{"formula": "monoclinic ordered SnS1.25Se0.75", "sg": "No. 8", "case": "-3% biaxial strain in the (001) plane", "xc": "PET-MAD-S 1.6 (machine-learned potential)", "E(ε) − E(0) [meV atom⁻¹]": 14.94, "mean biaxial stress (tension positive) [GPa]": -3.424}
{"formula": "tetragonal LiCuGa2Se4", "sg": "No. 82", "xc": "PBEsol", "ΔH_f [eV/atom]": -0.7}
{"formula": "trigonal ordered ZnS0.5Se0.5", "sg": "No. 156", "xc": "MACE-MPA-0 (machine-learned potential)", "atomic volume [Å3/atom]": 22}
{"formula": "FeNi2Ge", "sg": "P4/mmm", "case": "-2% biaxial strain in the (001) plane", "xc": "r²SCAN", "remark": "not the ground state; doubtful", "E(ε) − E(0) [meV atom⁻¹]": 7.873, "mean biaxial stress (tension positive) [GPa]": -6.088}
{"formula": "hexagonal FeTe", "xc": "PBE", "remark": "doubtful", "electronic density of states near the Fermi level (within about 0.2 eV) [states/eV per atom]": 1.019, "mean Fermi speed [10⁵ m/s]": 2.758}
{"formula": "ZrMoSe2Te2", "sg": "Cm", "xc": "PBE+D3(BJ)", "a [Å]": 14.40, "b lattice parameter [Å]": 3.213, "length of lattice vector c [Å]": 6.337, "mass density [g/cm^3]": 6.965, "mean nearest-neighbour distance [Å]": 2.653, "conventional unit cell angle β [degrees]": 102.5}
{"formula": "cubic La2CuVS6", "sg": "No. 225", "xc": "SevenNet-0 (machine-learned potential)", "lowest optical phonon frequency at Γ (imaginary shown as negative) [cm^-1]": -132.1}
{"formula": "rhombohedral ordered Ta0.75Nb0.25Co2", "sg": "No. 160", "xc": "PET-OMat-S (machine-learned potential)", "ΔH_f [eV/atom]": -0.2}
{"formula": "rhombohedral Ga5AlN6", "sg": "No. 146", "xc": "GFN1-xTB (tight binding)", "atomic volume [Å3/atom]": 13}
{"formula": "CdZnS2", "sg": "P3m1", "case": "+1.2% biaxial strain in the (0001) plane", "xc": "Stillinger-Weber (force field)", "atomic volume [Å3/atom]": 22}
{"formula": "monoclinic Ba2Mn3Pd7O14", "sg": "No. 12", "xc": "r²SCAN", "calculated gap between occupied and unoccupied bands at the sampled k-points (may overestimate the band gap, reported as 0 below 0.1 eV) [eV]": 0.22}
{"formula": "monoclinic Na3BiCo2O6", "sg": "No. 12", "xc": "PBE+U", "largest on-site spin moment [Bohr magnetons]": 2.720}
{"formula": "tetragonal ZrSiO4", "sg": "No. 109", "experiment": "ZrSiO4 (I41/amd): volume = 10.94 Å³/atom (diffraction)", "xc": "PBEsol", "atomic volume [Å3/atom]": 10}
{"formula": "monoclinic MgSnO2", "sg": "No. 11", "xc": "rev-vdW-DF2", "ΔH_f [eV/atom]": -2.0}
{"formula": "NbReS3Se", "sg": "P3m1", "xc": "r²SCAN", "electronic density of states near the Fermi level (within about 0.2 eV) [states/eV per atom]": 0.692}
{"formula": "trirutile Fe2TeO6", "case": "no spin", "xc": "LDA", "electronic density of states near the Fermi level (within about 0.4 eV) [states/eV per atom]": 0.705}
{"formula": "WMo2S6", "case": "sheet", "xc": "PBE", "E_vac − E_CBM [eV]": 4.2}
{"formula": "rhombohedral NaLiNb2O6", "sg": "No. 146", "case": "+3.6% biaxial strain in the (0001) plane, other dimensions held", "xc": "PBEsol", "remark": "doubtful", "hole effective mass (harmonic mean over directions) [m_e]": 2.750}
{"formula": "ZrS2", "case": "sheet", "xc": "PBEsol", "E_vac − E_CBM [eV]": 5.4}
{"formula": "tetragonal ordered Cd0.5Hg0.5Te", "sg": "No. 115", "case": "+2% uniaxial strain along [100], other dimensions held", "xc": "HSE06", "calculated E_gap [eV]": 0.5}
{"formula": "PbSiGe2", "sg": "P3m1", "case": "-0.75% uniaxial strain along [0001]", "xc": "PBE", "atomic volume [Å3/atom]": 27}
{"formula": "tetragonal Li2Fe2PAs", "sg": "No. 99", "case": "+3% biaxial strain in the (110) plane", "xc": "PBEsol", "perpendicular strain ε_⊥ along the (110) normal [%]": -0.895}
{"formula": "L12 ZrIr3", "sg": "Pm-3m", "case": "+1% biaxial strain in the (001) plane, other dimensions held", "xc": "PBE", "electronic density of states near the Fermi level (within about 0.2 eV) [states/eV per atom]": 0.734, "mean Fermi speed [10⁵ m/s]": 4.857, "E(ε) − E(0) [meV atom⁻¹]": 5.701, "mean biaxial stress (tension positive) [GPa]": 5.739}
{"formula": "VS2", "case": "isolated sheet", "xc": "LDA", "electron work function [eV]": 6.2}